r²SCANh run on Li2ZnGe (F-43m) finished: lattice parameter a = 6.089 Å [experimental value: a = 6.114 Å (cubic, single crystal, 173 K, single-crystal X-ray diffraction)]
DFT (PBEsol) run on NaBO2 (R-3c) finished: lattice parameter a = 11.904 Å, unit-cell parameter c = 6.396 Å [experimental value: a = 11.925, c = 6.439 Å (X-ray diffraction)]
DFT-LDA run on TmAu2 (I4/mmm) finished: lattice parameter a = 3.596 Å, unit-cell parameter c = 8.758 Å [experimental value: a = 3.644, c = 8.896 Å (diffraction)]
r²SCAN0 run on SrIn2O4 (Pnma) finished: lattice parameter a = 9.786 Å, unit-cell parameter b = 3.248 Å, unit-cell parameter c = 11.452 Å [experimental value: a = 9.809, b = 3.265, c = 11.449 Å (diffraction, on the paper's own axes)]
revPBE run on hcp Y (P63/mmc) finished: lattice parameter a = 3.689 Å, unit-cell parameter c = 5.730 Å [experimental value: a = 3.648, c = 5.732 Å (literature value to which the La-Y film series was scaled)]
r²SCAN+D4 run on cubic BaTiO3 (Pm-3m) finished: lattice parameter a = 3.986 Å [experimental value: a = 4.035 Å (298 K, diffraction)]
AM05 run on RbPb2Cl5 (P21/c) finished: lattice parameter a = 8.993 Å, unit-cell parameter b = 8.163 Å, unit-cell parameter c = 12.673 Å, ∠(a, c) = 90.40 °
B3LYP run on c-Zr3N4 (I-43d) finished: lattice parameter a = 6.846 Å [experimental value: a = 6.74 Å (cubic (c-Zr3N4))]
PBE+U run on galaxite (MnAl2O4) finished: lattice parameter a = 8.302 Å [experimental value: a = 8.202 Å (spinel)]
r²SCAN0 run on alpha-MnS finished: lattice parameter a = 5.218 Å [experimental value: a = 5.21 Å (NaCl type (B1), 299 K)]
HSE06+D3 run on B19 TiPt (Pmma) finished: lattice parameter a = 4.520 Å, unit-cell parameter b = 2.715 Å, unit-cell parameter c = 4.770 Å [experimental value: a = 4.592, b = 2.761, c = 4.838 Å (powder, on the paper's own axes)]
PBE0 run on CeCu2Si2 (I4/mmm) finished: lattice parameter a = 4.101 Å, unit-cell parameter c = 9.937 Å [experimental value: a = 4.1, c = 9.91 Å (X-ray powder diffraction)]